1. Zn2HgCd2S5 in No. 160: r2SCAN+rVV10 calculated band gap Eg 1.01 eV
2. Sn4CuAu3 in No. 12: SevenNet-l3i5 (machine-learned potential) formation enthalpy -0.15 eV atom⁻¹
3. LiNa2CuSe2 in P-6m2: GGA-PBEsol (remark: doubtful) calculated widest gap in the density of states around EF 0.277 eV
4. Co4NbTi in No. 216, H_i[0], 24 atoms/cell: GGA-PBE maximum host-atom displacement 0.109 Å
5. Cs2Se3 in Cmc21, (100) surface, 8.1 Å film: GGA-PBE IP 4.36 eV
6. Ga8PN5As2 in No. 44: MACE-MPA-0 (machine-learned potential) formation enthalpy -0.16 eV atom⁻¹
7. antiferrodistortive TiSrO3, (100)-oriented surface, 8.3 Å thick film: PBE+U calculated band gap Eg 2.75 eV; vs experimental value: bulk TiSrO3 (perovskite, I4/mcm): band gap = 3.22 eV (single crystal, 8 K, photoluminescence)
8. RhF3 in No. 167, (11-20)-oriented surface, 7.3 Å thick film: GGA-PBEsol mean nearest-neighbour (NN) spacing 1.936 Å, slab thickness d between the centres of the outermost atoms 6.968 Å, closest atom–atom distance 1.872 Å
9. B31 NiSi, (100)-oriented surface, 5.1 Å thick film: GGA-PBEsol DOS at the Fermi level 0.788 states/eV per atom
10. diamond (C), (111)-oriented surface, 6.2 Å film with H-terminated surfaces: HSE06@PBE electron affinity 0.75 eV
11. Sb2STe2 in No. 160, atomically thin sheet, 2L: LDA (remark: doubtful) IP 4.53 eV
12. FeNi in No. 166, (10-10)-oriented surface, 5.8 Å thick film: GGA-PBE DOS within ~0.2 eV of EF 1.171 states/eV per atom, spin polarization near the Fermi level -73.25 %, highest spin moment of any atom 2.904 μ_B